Simulation summary

formula; space group; case; method; remark; result; experiment
rock-salt hafnium mononitride; -; neutral H in an interstitial position (Hᵢ), 32-atom cell, Hf-rich growth conditions; r²SCAN; doubtful: it includes the strain energy of another functional's geometry; formation energy 1.49 eV; -
2H-BaCoO3; P63/mmc; -; SevenNet-0 (machine-learned potential); -; volume per atom 13.7 Å^3/atom; BaCoO3 (P-6m2): volume = 13.11 Å³/atom (diffraction)